Calculated properties

lanthanum copper oxide [Fmmm] | DFT (PBEsol) | volume 14.0 Å³ per atom [observed: volume 13.65 Å³/atom (diffraction)]
SiO2 [I-4] | DFT (PBE) | volume 16.5 Å³ per atom [observed: SiO2 (P3121): volume 12.56 Å³/atom (diffraction)]
AlGaBiInSb4 [I-4] | DFT (LDA) | volume 32.7 Å³ per atom
cadmium diphosphide [I4122] | PET-OMat-S+D3(BJ) (machine-learned potential) | volume 22.0 Å³ per atom [observed: CdP2 (Pna21): volume 23.07 Å³/atom (diffraction)]
AlGaSiO5 [Pc] | DFT (PBE) | volume 11.6 Å³ per atom
r-boron nitride | vdW-DF2 | volume 9.6 Å³ per atom [observed: BN (F-43m): volume 5.91 Å³/atom (diffraction)]
ordered In0.5Ga0.5P0.5Sb0.25As0.25 [Cm] | PET-OMAD-S+D3(BJ) (machine-learned potential) | volume 24.6 Å³ per atom
zinc blende mercury(II) selenide [F-43m] | DFT (PBEsol) | volume 29.0 Å³ per atom [observed: volume 28.15 Å³/atom (diffraction)]